Calculated properties

ZrO2 (space group Ccce), Bi substituting for Zr, under +2% of biaxial strain in the (110) plane, 1 in 8 by DFT (LDA) => net spin magnetisation per cell 0.977 μ_B, highest spin magnetic moment among all atomic sites 0.168 μ_B
cubic Ta4Si3C (space group No. 221) by DFT-PBE => bulk modulus B_0 182 GPa
LiNbO3-type ZnSnO3 (space group R3c) by DFT-r2SCAN => unit cell dimension a 5.270 Å, cell parameter along the c axis 14.02 Å; vs measured: a = 5.262, c = 14.003 Å (powder)
2H-WTe2 (space group No. 194), isolated sheet, 4 layers by rVV10 => CBM depth below vacuum 3.88 eV
rhombohedral Al7AsSb6 (space group No. 160), neutral V_Al center (site 2 of 7), 42-atom cell by DFT-r2SCAN (remark: doubtful: the moment doesn't fit the electron count, so bands are partly filled on this k-mesh) => net spin magnetisation per cell 1.222 μ_B, highest spin magnetic moment among all atomic sites 0.268 μ_B
rhombohedral SrCdF4 (space group No. 166), (11-20) slab, 7.9 Å film by HSE06@PBE => CBM depth below vacuum 2.24 eV
monoclinic In2GaSb2As (space group No. 8), (010) slab, 4.5 Å film by HSE06+D3(BJ) => CBM depth below vacuum 3.51 eV
tetragonal rutile SnO2, (100) slab, 12.1 Å film by HSE06@PBE => CBM depth below vacuum 6.54 eV; vs measured: SnO2 (P42/mnm): electron affinity 4.45 eV
tetragonal AuCuFe2Bi2 (space group No. 115), (001) slab, 15.2 Å film by DFT-PBE => density of states within about 0.2 eV of the Fermi energy 1.000 states/eV per atom, spin polarization around the Fermi energy -50.70 %, highest spin magnetic moment among all atomic sites 2.683 μ_B
rhombohedral Cs6OBrCl3 (space group No. 167) by DFT-PBE => electron effective mass 0.39 m₀
tetragonal BaSnF4, isolated sheet, 1 layer by PBE+D3(BJ) => calculated smallest valence-to-conduction band gap at the same k-point 4.481 eV
hexagonal ZrTi2C (space group No. 194) by DFT (LDA) => density of states within about 0.4 eV of the Fermi energy 0.783 states/eV per atom
monoclinic ordered CdSe0.5S0.5 (space group No. 8) by DFT-PBEsol => unit cell dimension a 7.296 Å, unit cell dimension b 4.212 Å, cell parameter along the c axis 7.310 Å, calculated density 5.265 g/cm^3, average nearest-neighbor distance ⟨d_NN⟩ 2.553 Å, mean bond length at the S site for 4-fold coordination 2.545 Å
KF (space group Fm-3m), (001) surface, 13.5 Å film by PBE+D3 => surface energy 0.33 J/m²
fcc La (space group No. 225), (001) slab, 10.3 Å film by DFT-r2SCAN => density of states within about 0.2 eV of the Fermi energy 1.892 states/eV per atom
triclinic InGa4AlP6 (space group No. 1), neutral V_Ga center (site 3 of 4), 24-atom cell, from the pure elements by PW91 (remark: doubtful: it includes the strain energy of another functional's geometry) => defect formation enthalpy ΔH_f 3.93 eV